r²SCAN run on Zr3Co3ZnHg2 [#38] (remark: doubtful) finished: volume per atom = 16.9 Å³/atom
PET-OMAD-S (machine-learned potential) run on Pd4PtAg3 [Pm] finished: volume per atom = 15.3 Å³/atom
r²SCAN run on Li3Au8 [#12] finished: volume per atom = 16.5 Å³/atom
PBEsol run on MgCu2Zn4 [#166] finished: volume per atom = 13.7 Å³/atom
r²SCAN run on Pt4Cu [#87] finished: volume per atom = 14.6 Å³/atom
r²SCAN+D3(BJ) run on PtPdSe4 [#12] finished: volume per atom = 20.2 Å³/atom
r²SCAN run on HfPdNi [I4mm] finished: volume per atom = 15.3 Å³/atom
LDA run on CuAgO2 [I4122] finished: volume per atom = 12.0 Å³/atom; vs observed: CuAgO2 (R-3m): volume = 12.39 Å³/atom (diffraction)
r²SCAN run on ZnCdGe2P2As2 [#5] finished: volume per atom = 22.4 Å³/atom
PBEsol run on NiRu7 [#187] finished: volume per atom = 13.0 Å³/atom
r²SCAN run on CoPdNi4 [P4mm] finished: volume per atom = 11.4 Å³/atom
r²SCAN run on PtPdGe [#129] finished: volume per atom = 15.5 Å³/atom
MACE-MPA-0 (machine-learned potential) run on GdNi4Si [#65] finished: volume per atom = 13.8 Å³/atom
r²SCAN run on Ti2Te [#12] finished: volume per atom = 20.6 Å³/atom
r²SCAN run on InSnBi [#216] finished: volume per atom = 33.7 Å³/atom
HSE06 run on K2LiGaAs2 [#64] finished: volume per atom = 24.9 Å³/atom; vs observed: volume = 24.63 Å³/atom (diffraction)